{"formula": "Ca2TiVO6", "sg": "P4/mmm", "case": "at 1.5 GPa", "xc": "DFT (r2SCAN)", "remark": "doubtful", "net magnetic moment μ [μB/atom]": 0.1}
{"formula": "BaH2", "sg": "Fm-3m", "xc": "PBE+U", "mean atomic volume [A^3/atom]": 21, "measured": "BaH2 (Pnma): volume = 18.54 Å³/atom (diffraction)"}
{"formula": "MoSSe", "sg": "P-6m2", "case": "biaxially strained by -1.5% in the (0001) plane", "xc": "hybrid DFT (HSE06)", "computed minimum direct band gap [eV]": 1.625}
{"formula": "AgCu2Al3", "sg": "P2/m", "case": "strained +1.5% in shear between [100] and [010]", "xc": "DFT (PBEsol)", "remark": "doubtful", "shear stress [GPa]": 0.471}